Computed values

Rb₃Bi₂PaO₉ (P3̄m1, #164) was studied in r2SCAN meta-GGA, where its electron mass (in the ab plane) equals 0.15 m_e and its electron mass (along c) equals 0.82 m_e.
Rh₅ZnAl₄ (P4/mmm, #123) was studied in r2SCAN meta-GGA, where its energy of formation equals -1.06 eV/atom.
Rh3PtGa (C2/c) was studied in r2SCAN meta-GGA, where its energy of formation equals -0.28 eV/atom.
Within r2SCAN meta-GGA, BaCaMg₂Sn₂ (P3̄m1, #164) is found to have an energy of formation of -0.64 eV/atom.
SrVO₃ (P1̄, #2) was studied in r2SCAN+U, where its volume equals 14.4 Å³/atom. Experimentally, SrVO3 (Pm-3m) has a volume of 11.32 Å³/atom (diffraction).
TiTaCrIr (F-43m) was studied in r2SCAN meta-GGA, where its absorption of a small sphere in water (400 to 700 nm) equals 8.4 μm²/μm³ and its absorption of a small sphere in water (700 to 1350 nm) equals 2.3 μm²/μm³.
Within r2SCAN meta-GGA, YPd₆Au₅ (Cmmm, #65) is found to have a plasma frequency of 4.35 eV, a rms Fermi velocity of 6.92 ×10⁵ m/s, a resistivity times mean free path of 19.4 ×10⁻¹⁶ Ω m², a lowest plasma frequency of 4.32 eV, a highest plasma frequency of 4.41 eV and a resistivity times mean free path along best axis of 19.0 ×10⁻¹⁶ Ω m².
HoPt₄In (F4̄3m, #216) was studied in r2SCAN meta-GGA, where its states at Fermi level with spin-orbit coupling equals 0.55 per eV per atom.